Computed values

BeCrO3 (Pnma) was studied in r2SCAN+U, where its computed band gap equals 0.00 eV.
γ-germanium selenide (P6_3mc) was studied in r2SCAN+rVV10, where its computed band gap equals 0.08 eV. As measured, GeSe (P63mc) has an optical gap of 0.5 eV (nanostructure, doped, 295 K, synchrotron FTIR absorbance).
NaLuTe2 (P6_3/mmc) was studied in HSE06, where its computed band gap equals 1.70 eV.
CuCdO2 (C2) was studied in HSE06, where its computed band gap equals 1.92 eV.